Formula & Space group & System & Functional & Computed smallest direct gap [eV] & measured \\
\hline
zinc-blende SiGe & F-43m & +0.8% biaxial strain in the (110) plane & WC & 1.345 & - \\
titanium orthosilicate & Cmmm, no. 65 & -3% isotropic strain within the (001) plane & B3LYP & 3.126 & - \\
Ruddlesden-Popper Sr2ZrO4 & I4/mmm, no. 139 & +2.4% isotropic strain within the (001) plane & HSE06@PBE & 5.134 & - \\
lanthanum scandate & P3m1, no. 156 & at the lattice parameters of LaLuO3 & PBE0 & 6.029 & unstrained LaScO3 (Pnma): band gap 6.0 eV (onset of optical conductivity) \\